First-principles data

When tetragonal Mn-Fe-Al compound Mn₂FeAl₃ in P4/mmm, no. 123 ((001)-plane biaxial strain: -2%) is calculated with SOGGA, the net magnetic moment μ is 0.00 μ_B/atom. We ran rVV10 on triclinic C₁₂H₁₆Cl₄N₂O₆Pt in P1̄, no. 2 (at 4 GPa) (remark: doubtful) and found that its reciprocal of the direction-averaged inverse hole effective mass is 4.981 m0. When monoclinic hafnium titanium oxide (Hf₂TiO) in Cc, no. 9 is calculated with DFT-r2SCAN, the calculated density is 10.92 g cm⁻³, the mean distance to the closest neighbouring atom is 2.169 angstrom, the a-axis lattice constant is 9.528 angstrom, the lattice constant b is 5.373 angstrom, the c is 5.911 angstrom and the conventional unit cell angle β is 122.2 deg. We ran MACE-MPA-0 (machine-learned potential) on orthorhombic Ti-Ru-Al compound Ti₄Ru₃Al in Pmmm, no. 47 and found that its shear modulus (VRH average) is 73.27 GPa, its Young's modulus (Voigt–Reuss–Hill average) is 195.6 GPa, its VRH Poisson's ratio is 0.335, its polycrystalline P-wave velocity is 6.342 km s⁻¹, its polycrystalline shear wave velocity is 3.162 km s⁻¹ and its θD from the mean sound velocity is 430.4 K. When CsNa4Cl5 in Immm is calculated with TASK, the electron effective mass is 0.50 m0. When orthorhombic HfTi₃SiC₂ in Cmcm, no. 63 is calculated with DFT-PBEsol, the electronic density of states near the Fermi level (within about 0.4 eV) is 0.470 states/eV per atom. When cubic CaSiO₃ perovskite in Pm3̄m, no. 221 is calculated with N12, the atomic volume is 8.9 Å3/atom. In the lab, CaSiO3 (P-1) shows a volume of 12.18 Å³/atom (diffraction). When orthorhombic Ta-W-Co compound TaWCo₆ in Pmm2, no. 25 ((001)-plane biaxial strain: +1%) is calculated with DFT-r2SCAN, the electronic density of states near the Fermi level (within about 0.2 eV) is 0.775 states/eV per atom, the degree of spin polarisation around EF is -31.16 % and the maximum local spin moment is 1.164 μ_B. We ran DFT-r2SCAN on trigonal Fe-Co-Al compound FeCoAl in P3m1, no. 156 (remark: doubtful: it includes the strain energy of another functional's geometry) and found that its heat of formation is -0.28 eV per atom. When monoclinic C₈H₈BrNO₂ in P2₁, no. 4 is calculated with HSE06+D3(BJ), the computed Eg is 3.39 eV. When monoclinic calcium niobium oxide (Ca₂Nb₂O₇) in C2/m, no. 12 ((001)-plane biaxial strain: -2%) is calculated with DFT-r2SCAN, the maximum first-shell O–neighbour separation r_max is 1.924 angstrom and the out-of-plane strain normal to (001) is 2.519 %. When orthorhombic C₁₈Br₆ in Fdd2, no. 43 (at 4.5 GPa) is calculated with SevenNet-l3i5+D3(BJ) (machine-learned potential), the atomic volume is 14.8 Å3/atom. Experimentally, C18Br6 (Fdd2) at ambient pressure has a volume of 19.28 Å³/atom (150 K, diffraction).